MnHf3O (#221) by GGA-PBEsol => magnetic moment per atom 0.48 Bohr magnetons per atom
IrRuMoO6 (#156), under biaxial strain of -1% in the (0001) plane by DFT-LDA => magnetic moment per atom 0.20 Bohr magnetons per atom
VMoS4 (#187) by HSE => magnetic moment per atom 0.17 Bohr magnetons per atom
MnCaSi2O6 (#148), -1% strain applied along the [11-20] axis by r²SCAN+rVV10 => magnetic moment per atom 0.50 Bohr magnetons per atom
L12 Pd3Cr, -1% strain applied along the [001] axis by MS0 => magnetic moment per atom 0.00 Bohr magnetons per atom
PdCo5 (#164), at p = 15 GPa by WC => magnetic moment per atom 1.41 Bohr magnetons per atom
AlNi5 (#65), -4.5% [001] uniaxial strain, lateral dimensions fixed by GGA-PBEsol => magnetic moment per atom 0.20 Bohr magnetons per atom
AuPtRhMn (#47) by r²SCAN => magnetic moment per atom 0.00 Bohr magnetons per atom
NiCu3 (#221), with the lattice vectors of Cu3Al by GGA-PBEsol => magnetic moment per atom 0.00 Bohr magnetons per atom
vanadium diselenide (VSe2) (#194), with the lattice vectors of VS2 by HSE06+D3(BJ) => magnetic moment per atom 0.32 Bohr magnetons per atom
MnNbRb2F6 (#225) by r²SCAN (remark: doubtful: a reported test of magnetic order or of stability may not show what is said of it) => magnetic moment per atom 0.20 Bohr magnetons per atom
Mn4Mg4Si3Ge (#107), +1.5% strain applied along the [110] axis by r²SCAN+rVV10 (remark: not the ground state; doubtful: the cells may be in different spin or electronic states, so their differences needn't come from the stated change) => magnetic moment per atom 0.94 Bohr magnetons per atom
Co3Cr (#221) by OFR2 (remark: doubtful: the cell isn't fully relaxed) => magnetic moment per atom 0.01 Bohr magnetons per atom
AlOsCl6 (#166) by HSE12 (remark: not the ground state) => magnetic moment per atom 0.00 Bohr magnetons per atom
V2WTaS8 (#25), +2.4% (010) biaxial strain, out-of-plane dimension fixed by TM => magnetic moment per atom 0.18 Bohr magnetons per atom
NiLaSb (#216), with the lattice vectors of LuNiSb by WC => magnetic moment per atom 0.00 Bohr magnetons per atom
GaFe5 (#65), under biaxial strain of -0.8% in the (001) plane by r²SCAN => magnetic moment per atom 2.18 Bohr magnetons per atom
TaCrSrBaO6 (#216), at p = 2 GPa by GGA-PBEsol (remark: not the ground state) => magnetic moment per atom 0.30 Bohr magnetons per atom
Cu2PdFe (#99) by GGA-PBEsol => magnetic moment per atom 0.75 Bohr magnetons per atom
PdCo3N (#221) by vdW-DF-cx => magnetic moment per atom 0.99 Bohr magnetons per atom
L10 FePt (P4/mmm), on the lattice of RuPt by r²SCAN => magnetic moment per atom 1.76 Bohr magnetons per atom; vs measured: unstrained FePt (P4/mmm): net moment = 1.7 μB/atom
D022 Pd3V, under biaxial strain of +2% in the (001) plane by optB88-vdW => magnetic moment per atom 0.17 Bohr magnetons per atom
MoNbTi3Ge3 (#99) by GGA-PBEsol => magnetic moment per atom 0.09 Bohr magnetons per atom
Bi2CuRuO6 (#146), at p = 2 GPa by HISS (remark: not the ground state) => magnetic moment per atom 0.30 Bohr magnetons per atom
CuSrF4 (#140) by DFT-LDA => magnetic moment per atom 0.16 Bohr magnetons per atom
SnCoLiNaO4 (#10) by optB86b-vdW => magnetic moment per atom 0.38 Bohr magnetons per atom
ZnPtNiMg (#216), with the lattice vectors of MgIrPtZn by rMS-RPBEl (remark: doubtful: the cells may be in different spin or electronic states, so their differences needn't come from the stated change) => magnetic moment per atom 0.08 Bohr magnetons per atom
PtFe2Mn (#139), with the lattice vectors of MnFe2Ni by GGA-PBEsol (remark: doubtful) => magnetic moment per atom 0.32 Bohr magnetons per atom
NiCu2Ir2 (#12) by r²SCAN => magnetic moment per atom 0.10 Bohr magnetons per atom
MoLi2NaF6 (#148), -3% strain applied along the [0001] axis by GGA-PBEsol => magnetic moment per atom 0.30 Bohr magnetons per atom
L12 Mn3Ge (#221) by GGA-PBEsol => magnetic moment per atom 1.25 Bohr magnetons per atom; vs measured: Mn3Ge (D0_22, I4/mmm): saturation moment per atom = 0.23 μB (298 K, composition Mn3.4Ge)
VSTe (#187) by r²SCAN+D3(BJ) => magnetic moment per atom 0.38 Bohr magnetons per atom